Computed values

[HSE06 hybrid DFT] AuAgBa2As2 (P-6m2) (remark: without LO-TO splitting): highest phonon wavenumber at q = 0 (without LO–TO splitting) = 164 cm-1
[HSE06+D3] C2F4 (P21/c), at 2 GPa (remark: without LO-TO splitting): highest phonon wavenumber at q = 0 (without LO–TO splitting) = 1963 cm-1
[SOGGA] tetragonal barium metatitanate, biaxial ε_∥ = -2.4%, (110) plane (remark: without LO-TO splitting): highest phonon wavenumber at q = 0 (without LO–TO splitting) = 505 cm-1 [experiment: unstrained BaTiO3 (P4mm): highest zone-centre phonon 515 cm⁻¹ (single crystal, Raman)]
[GGA-PBEsol] Zn2Hg4S3Se3 (P3m1), biaxial ε_∥ = -0.75%, (0001) plane (remark: without LO-TO splitting): highest phonon wavenumber at q = 0 (without LO–TO splitting) = 317 cm-1
[GGA-PBEsol] GaNiRuZr (F-43m) (remark: without LO-TO splitting): highest phonon wavenumber at q = 0 (without LO–TO splitting) = 217 cm-1
[r2SCAN meta-GGA] PtIrGe4 (P4/mmm) (remark: without LO-TO splitting): highest phonon wavenumber at q = 0 (without LO–TO splitting) = 226 cm-1
[DFT-LDA] ZrLiSe2 (P-3m1), uniaxial strain ∥ [0001]: +1.5% (remark: without LO-TO splitting): highest phonon wavenumber at q = 0 (without LO–TO splitting) = 327 cm-1
[PET-OMat-S (machine-learned potential)] IrTi2Si5 (C222) (remark: without LO-TO splitting): highest phonon wavenumber at q = 0 (without LO–TO splitting) = 424 cm-1
[GGA-PBEsol] Sr2GaTaO6 (C2/m) (remark: without LO-TO splitting): highest phonon wavenumber at q = 0 (without LO–TO splitting) = 835 cm-1
[PET-MAD-S 1.6 (machine-learned potential)] Mg4AuCu (I422) (remark: without LO-TO splitting): highest phonon wavenumber at q = 0 (without LO–TO splitting) = 261 cm-1
[GGA-PBEsol] AgCaSb (P63mc) (remark: without LO-TO splitting): highest phonon wavenumber at q = 0 (without LO–TO splitting) = 218 cm-1
[r2SCAN+rVV10] Hf6TeSe3 (Amm2), lattice fixed to that of Ti6TeSe3 (remark: without LO-TO splitting): highest phonon wavenumber at q = 0 (without LO–TO splitting) = 264 cm-1
[GGA-PBEsol] Cu2SiTe3 (Cmc21) (remark: without LO-TO splitting): highest phonon wavenumber at q = 0 (without LO–TO splitting) = 351 cm-1
[GFN1-xTB (tight binding)] GeSi7C8 (P-4m2) (remark: without LO-TO splitting): highest phonon wavenumber at q = 0 (without LO–TO splitting) = 772 cm-1
[PET-OMat-S (machine-learned potential)] Zn4SSe3 (P3m1), at 3 GPa (remark: without LO-TO splitting): highest phonon wavenumber at q = 0 (without LO–TO splitting) = 317 cm-1
[GGA-PBEsol] magnesium molybdate (P21/c) (remark: without LO-TO splitting): highest phonon wavenumber at q = 0 (without LO–TO splitting) = 1002 cm-1
[r2SCAN meta-GGA] AlIn3P2As2 (Cmm2) (remark: without LO-TO splitting): highest phonon wavenumber at q = 0 (without LO–TO splitting) = 385 cm-1
[PBEsol+D3] tetrafluorogermane (I-43m) (remark: without LO-TO splitting): highest phonon wavenumber at q = 0 (without LO–TO splitting) = 764 cm-1
[optB88-vdW] Ir4As4TeSe3 (R3) (remark: without LO-TO splitting): highest phonon wavenumber at q = 0 (without LO–TO splitting) = 261 cm-1
[Stillinger-Weber (force field)] HgZn2CdSeTe3 (Cm) (remark: without LO-TO splitting): highest phonon wavenumber at q = 0 (without LO–TO splitting) = 290 cm-1
[GGA-PBEsol] CaBi2ZrO6 (R3), at 3 GPa (remark: without LO-TO splitting): highest phonon wavenumber at q = 0 (without LO–TO splitting) = 645 cm-1
[PET-MAD-S 1.6+D3(BJ) (machine-learned potential)] strontium hexafluoroplumbate(IV) (R-3m) (remark: without LO-TO splitting): highest phonon wavenumber at q = 0 (without LO–TO splitting) = 551 cm-1
[HSE06 hybrid DFT] AgCuAl2 (R3m) (remark: without LO-TO splitting): highest phonon wavenumber at q = 0 (without LO–TO splitting) = 281 cm-1
[DFT-LDA] BiTiS2 (P-6m2), sheared by +5.4% between the [11-20] and [0001] axes (remark: without LO-TO splitting): highest phonon wavenumber at q = 0 (without LO–TO splitting) = 426 cm-1